Simulation summary

r2SCAN+rVV10 run on Co₂Y₂LaB₂O₃ (I4/mmm), +1% biaxial strain in the (001) plane finished: density of states within about 0.2 eV of the Fermi level = 0.291 states/eV per atom
vdW-DF3-opt1 run on AlAgNiTa (F-43m) finished: lowest optical phonon at the zone centre (negative if imaginary) = 140.9 cm⁻¹
PET-OMat-S (machine-learned potential) run on Cd₄Zn₂Se₃Te₃ (Cm) finished: lowest optical phonon at the zone centre (negative if imaginary) = 34.91 cm⁻¹
DFT (PBEsol) run on CuLi₇ (Cmmm), +1.5% shear strain between [010] and [100] finished: mean distance to the nearest neighbour = 2.710 Å, shortest distance from Li to its first shell of neighbours = 2.602 Å, longest distance from Li to its first shell of neighbours = 3.354 Å
DFT (PBEsol) run on Zr4TiMg5 (P4/mmm) finished: formation energy = 0.15 eV/atom
TASK run on Al₂B₄NAs₅ (Cm) finished: hole mass (harmonic mean over directions) = 0.305 m_e
DFT (PBEsol) run on MnGeSb₂O₈ (Cmmm) (remark: not the ground state) finished: net magnetic moment = 0.39 μB/atom
DFT-LDA run on InRbAsH (P6₃mc) finished: lowest optical phonon at the zone centre (negative if imaginary) = 44.56 cm⁻¹
G0W0+BSE run on CCl₃F₃Ge (C2/m), +1% uniaxial strain along [100] finished: binding energy of the lowest direct exciton = 2.898 eV, energy of the lowest bright exciton = 6.209 eV, refractive index at 589 nm with excitons = 1.536
SevenNet-0 (machine-learned potential) run on Ta2CuCS2 (P3m1) (remark: without LO-TO splitting) finished: highest zone-center phonon frequency = 451 cm-1
PBEsol+SOC run on CuAuPtSc (Pmmm), +2.25% biaxial strain in the (001) plane, other dimensions held finished: density of states within about 0.2 eV of the Fermi level = 0.722 states/eV per atom, mean Fermi velocity = 3.340 10⁵ m/s
GFN1-xTB (tight binding) run on W₃Se₄ (P6₃/m) (remark: doubtful: it relaxed to a cell whose proportions differ from the given one's by over 8%) finished: density of states within about 0.4 eV of the Fermi level = 0.454 states/eV per atom, shear modulus (Hill average) = 39.27 GPa, Young's modulus (Hill average) = 98.17 GPa, elastic constant C11 = 91.25 GPa, elastic constant C12 = 28.43 GPa, elastic constant C13 = 51.83 GPa
PET-OMat-S (machine-learned potential) run on Sc₄S₃ (Cmmm) finished: lowest optical phonon at the zone centre (negative if imaginary) = 113.8 cm⁻¹
r2SCAN meta-GGA run on AlFe₂Cr (P4/mmm) finished: density of states within about 0.2 eV of the Fermi level = 0.987 states/eV per atom, mean Fermi velocity = 2.160 10⁵ m/s
HSE06 hybrid DFT run on Co₅Al₄ (I4/mmm), on the lattice of Fe4Co5 finished: density of states within about 0.2 eV of the Fermi level = 0.155 states/eV per atom, largest spin moment on one atom = 1.903 μB
r2SCAN meta-GGA run on In₄AgCo₂Ti₄ (P2/m) (remark: doubtful: the average over energy may be far from the value at the Fermi level itself, and can even change the other way) finished: density of states within about 0.4 eV of the Fermi level = 0.656 states/eV per atom
DFT (PBEsol) run on GaAu₂AsSe₄ (I-4) (remark: doubtful: the gap is so narrow that the bands may be inverted) finished: hole mass (harmonic mean over directions) = 1.005 m_e
HSE06+D3(BJ) run on CuF₂ (Cmce), on the lattice of AuF2 finished: largest spin moment on one atom = 0.853 μB; vs measured: CuF2 (P21/c): ordered moment = 0.75 μB (for Cu, at 1.9 K, by neutron diffraction, on a powder)
r2SCAN+rVV10 run on Bi₂CuInO₂S₂ (P-4m2), on the lattice of LiCuBi2O2S2 finished: density of states within about 0.2 eV of the Fermi level = 0.320 states/eV per atom
DFT (PBEsol) run on Ti₃P (I-4) finished: calculated band gap = 0.00 eV
SevenNet-0 (machine-learned potential) run on Co₃AlRu₃ (R3m), -2.4% uniaxial strain along [0001] (remark: not the ground state) finished: volume = 12.5 Å³/atom
GFN1-xTB (tight binding) run on nevskite (BiSe) (P-3m1), -0.75% uniaxial strain along [1-100] finished: volume = 26.7 Å³/atom; vs measured: unstrained BiSe (Fm-3m): volume = 26.87 Å³/atom (diffraction)
DFT-LDA run on YFeGa (P4/nmm) (remark: doubtful: it includes the strain energy of another functional's geometry) finished: formation energy = -0.40 eV/atom
rev-vdW-DF2 run on Al₂PN (Amm2) finished: formation energy = -0.54 eV/atom